DFT results

FePt5 (P4/mmm), (110) surface, 7.7 Å film by DFT-LDA (remark: doubtful: it includes the strain energy of another functional's geometry) -> E_surf 2.69 J m-2
tungsten nickel silicide WNiSi (Pnma), (001) facet, thickness t = 6.9 Å by r2SCAN+rVV10 -> D(E) averaged from about 0.2 eV below to about 0.2 eV above EF 0.508 states/eV per atom
(100)-oriented intermetallic ScPd4Au3 surface (I4/mmm), thickness t = 10.2 Å by DFT (PBEsol) -> D(E) averaged from about 0.2 eV below to about 0.2 eV above EF 0.301 states/eV per atom
intermetallic Ca6Zn5Sn (Immm) by PET-MAD-S 1.6 (machine-learned potential) -> cell volume per atom 25.1 Å^3/atom
NiCu4, (110) film, about 8 Å thick ({210} on the underlying cubic axes) by HSE06 hybrid DFT -> D(E) averaged from about 0.2 eV below to about 0.2 eV above EF 0.304 states/eV per atom
platinum gallium silicide Pt6Ga8Si (R-3) by r2SCAN meta-GGA -> heat of formation -0.62 eV/atom
Bi2STeI2, neutral Bi vacancy (next to 3 I, 2 S and 1 Te) in a sheet, 36-atom cell by DFT (PBEsol) (remark: doubtful) -> electron affinity 5.14 eV
SnGe10Si (P3m1), neutral vacancy on the Sn sublattice (V_{Sn}), 48-atom host supercell by r2SCAN meta-GGA -> mean outward relaxation of the nearest neighbours around the defect -0.457 Å, largest host-atom relaxation distance 0.601 Å
intermetallic Y5Ir4Ni (P4/mmm) by DFT (PBEsol) -> B0 129 GPa
InAl5N5P (Cm), neutral H interstitial, 36-atom cell by r2SCAN meta-GGA -> largest host-atom relaxation distance 0.135 Å
CaPS3, atomically thin sheet by r2SCAN+D3(BJ)-ATM -> ionization potential (IP) 7.13 eV
MgGe2O5 (C2/c), Al-for-Ge substitution (Al_{Ge}) (4-fold site), 1-in-8 replacement by PBEsol+D3(BJ) -> theoretical widest DOS gap near the Fermi level EF 2.590 eV, theoretical E_LUMO − E_HOMO 0.000 eV
SrIrZnSn (R3m) by DFT (PBEsol) -> cell volume per atom 23.5 Å^3/atom
intermetallic CaHgSn, film with its surfaces parallel to the (10-10) planes, thickness ~8 Å, Au replacing the outermost Hg atoms by DFT (PBEsol) -> D(E) averaged from about 0.2 eV below to about 0.2 eV above EF 0.498 states/eV per atom
LaMnRuP2 (I-4m2), (100) surface, 8.0 Å film by HSE06 hybrid DFT (remark: doubtful: it includes the strain energy of another functional's geometry) -> E_surf 0.70 J m-2
Cd2Zn2S3Te (Pm), neutral vacancy on the S sublattice (V_{S}) (site 1 of 3), 32-atom supercell, referenced to the pure elements by DFT (PBEsol) -> energy of formation 3.20 eV
Zr2N2Se (P63/mmc) by r2SCAN meta-GGA -> lattice parameter a 3.655 Å, c-axis length 13.26 Å, mass density 6.269 g cm⁻³, mean nearest-neighbour distance 2.306 Å, mean Se–neighbor distance (12 nearest neighbors) 3.071 Å; vs measured: a = 3.64, c = 13.164 Å
ZnIn6GeN8 (Pm) by PBE0 -> theoretical widest DOS gap near the Fermi level EF 1.507 eV, theoretical E_LUMO − E_HOMO 1.507 eV
Nb2MoSe2Te4 (P3m1), Bi-for-Te substitution (Bi_{Te}) (site 3 of 4), 1-in-16 replacement by HSE06 hybrid DFT (remark: doubtful: the cells may differ in a second way, such as a distortion that only some of them made, so their differences needn't come from the stated change) -> D(E) averaged from about 0.4 eV below to about 0.4 eV above EF 0.453 states/eV per atom
intermetallic ScHf3Al8 (P3m1), neutral vacancy on the Hf sublattice (V_{Hf}) (next to 12 Al, 1 Hf and 3 Sc), 36-atom supercell, referenced to the pure elements by HSE06 hybrid DFT (remark: doubtful: it includes the strain energy of another functional's geometry) -> energy of formation 2.32 eV
(101)-oriented intermetallic MoPt3Cu2 surface (P4/mmm), thickness t = 10.7 Å by HISS -> workfunction 5.12 eV
MoRu10Co (R-3), Ir substituting for Co, 1 in 4 by PET-OMat-S (machine-learned potential) -> energy of substitution -0.52 eV
IrCo2AgAl4 (R-3m), (11-20) surface, 10.4 Å film by HSE06 hybrid DFT -> D(E) averaged from about 0.2 eV below to about 0.2 eV above EF 0.336 states/eV per atom
HgSbTeI (Cm) by DFT (PBEsol) -> heat of formation -0.25 eV/atom